First-principles data

| Formula | Space group | System | lab value | Functional | Mean atomic volume [Å³/atom] |
|---|---|---|---|---|---|
| CaGa2Se4 | Cc | - | CaGa2Se4 (Fddd): volume 25.00 Å³/atom (diffraction) | r2SCAN+D3 | 25.2 |
| MgIr3Sn6 | I4/mmm | - | - | r2SCAN meta-GGA | 20.7 |
| FeCr3S6 | R-3 | - | - | r2SCAN meta-GGA | 17.6 |
| SrPdCl4 | I4/mcm | - | - | r2SCAN+rVV10 | 25.0 |
| monoclinic FeMnB2 | P2_1/m | - | - | r2SCAN meta-GGA | 8.2 |
| orthorhombic GaNa3P2 | Ibam | - | - | r2SCAN+rVV10 | 22.2 |
| tetragonal CrBa4Se5 | P4/nmm | - | - | r2SCAN+rVV10 | 32.8 |
| Li7Zr2N5 | R3m | - | - | r2SCAN meta-GGA | 9.6 |
| Cs2CrTiCl6 | C2/m | - | - | r2SCAN+U | 28.8 |
| LuSF | R-3m | - | volume 18.72 Å³/atom (diffraction) | r2SCAN meta-GGA | 18.3 |
| Na2W2O7 | C2/m | - | Na2W2O7 (Cmce): volume 14.36 Å³/atom (diffraction) | DFT (PBE) | 17.0 |
| orthorhombic Hg3Rb2Se4 | Ibam | - | - | r2SCAN+rVV10 | 30.3 |
| Ga3PSe3 | Cm | - | - | HSE06 hybrid DFT | 23.6 |
| Te8IBr | P1 | - | - | optB86b-vdW | 34.2 |
| trigonal SrRa2P2 | P-3m1 | - | - | HSEsol | 35.2 |
| monoclinic CrAs2O7 | P2_1/c | - | - | r2SCAN+U | 13.3 |
| tetragonal SrS·2H2O | P4mm | - | - | r2SCAN meta-GGA | 11.4 |
| cubic TcNbSrKO6 | F-43m | - | - | r2SCAN meta-GGA | 12.6 |
| orthorhombic CrMnRbSe2 | Cccm | - | - | r2SCAN meta-GGA | 25.0 |
| tetragonal NiMnP | P4/mmm | - | - | r2SCAN+rVV10 | 15.3 |
| cubic Ni3Th3Sb4 | I-43d | - | - | r2SCAN meta-GGA | 22.2 |
| monoclinic Bi2CsF7 | C2/c | - | - | DFT (PBE) | 20.0 |
| tetragonal RhAgF6 | P4_2/mcm | - | - | r2SCAN+rVV10 | 12.9 |
| EuMg2As2 | P-3m1 | - | - | DFT (PBE) | 24.4 |
| tetragonal PdBaSi3 | I-4m2 | - | - | r2SCAN meta-GGA | 19.8 |
| monoclinic Cd3K5Rb5O8 | Cm | - | - | r2SCAN meta-GGA | 20.7 |
| tetragonal PdCs2I4 | I4/mmm | - | - | r2SCAN meta-GGA | 52.0 |
| trigonal Cu2Sr13S5 | P3m1 | no spin | - | r2SCAN meta-GGA | 37.0 |
| tetragonal Pd2RuZr6 | I4/mcm | - | - | r2SCAN meta-GGA | 20.1 |
| cubic SrNaAs | F-43m | - | SrNaAs (P-62m): volume 27.04 Å³/atom (diffraction) | r2SCAN meta-GGA | 31.1 |
| tetragonal BiSmBa | I4/mmm | - | - | r2SCAN meta-GGA | 38.7 |
| tetragonal NaBrF4 (sodium tetrafluorobromate) | I4/mcm | - | - | DFT (PBE) | 15.4 |